Lattice constant a: calculated and measured

RbCrS2O8 (P-3)
- calculated, PBEsol: 4.794 Å
- calculated, HSE06: 4.827 Å
- calculated, r2SCAN: 4.796 Å
- measured: 4.785 Å (298 K, neutron powder diffraction)

ScNbN2 (P63/mmc)
- calculated, r2SCAN: 3.072 Å
- measured: 3.063 Å (ScMN2-type (inverse MAX phase), powder X-ray diffraction)

MnRh (Pm-3m)
- calculated, PBEsol: 2.988 Å
- calculated, r2SCAN: 3.022 Å
- calculated, PBE: 3.033 Å
- calculated, LDA: 2.954 Å
- measured: 3.044 Å (β, CsCl type)

Fe4C (P-43m)
- calculated, PBE: 3.853 Å
- measured: 3.878 Å

KNaO (P4/nmm)
- calculated, r2SCAN: 3.966 Å
- calculated, HSE06: 3.989 Å
- measured: 4.002 Å (powder and single-crystal diffraction)

K2MgCl4 (I4/mmm)
- calculated, PBEsol: 4.917 Å
- calculated, r2SCAN: 4.924 Å
- measured: 4.94 Å (K2NiF4 type)

Nowotny–Juza LiZnN
- calculated, vdW-DF2: 5.03 Å
- calculated, HSE06: 4.867 Å
- calculated, PBE0: 4.866 Å
- calculated, vdW-DF3-opt2: 4.881 Å
- calculated, r2SCAN: 4.867 Å
- calculated, AM05: 4.856 Å
- calculated, PBE: 4.926 Å
- calculated, LDA: 4.795 Å
- measured: 4.877 Å (C1_b, ordered)
- measured: 4.88 Å (antifluorite type)
- measured: 4.9 Å
- measured: 4.89 Å (C1 type, ordered)

Ho7Co4InGe12 (P4/m)
- calculated, PBE: 10.35 Å
- measured: 10.357 Å (293 K, diffraction)

Zr2Al (I4/mcm)
- calculated, r2SCAN: 6.831 Å
- calculated, PBE: 6.853 Å
- calculated, PBEsol: 6.759 Å
- measured: 6.854 Å (powder, X-ray diffraction)

MnGa4 (Im-3m)
- calculated, vdW-DF2: 5.804 Å
- calculated, PBE0: 5.641 Å
- calculated, r2SCAN: 5.572 Å
- calculated, vdW-DF-cx: 5.539 Å
- calculated, HSE06: 5.658 Å
- calculated, PBE: 5.611 Å
- calculated, r2SCAN0: 5.657 Å
- calculated, PBEsol: 5.518 Å
- measured: 5.596 Å (cubic PtHg4 type, 300 K, powder X-ray diffraction)

ilmenite-type NaMnCl3
- calculated, PBEsol: 6.523 Å
- calculated, HSE06: 6.628 Å
- calculated, r2SCAN: 6.576 Å
- measured: 6.591 Å (ilmenite type, single crystal, single-crystal X-ray diffraction)

Gd3SnC (Pm-3m)
- calculated, PBEsol: 4.879 Å
- calculated, PBE: 4.948 Å
- measured: 4.93 Å (cubic antiperovskite)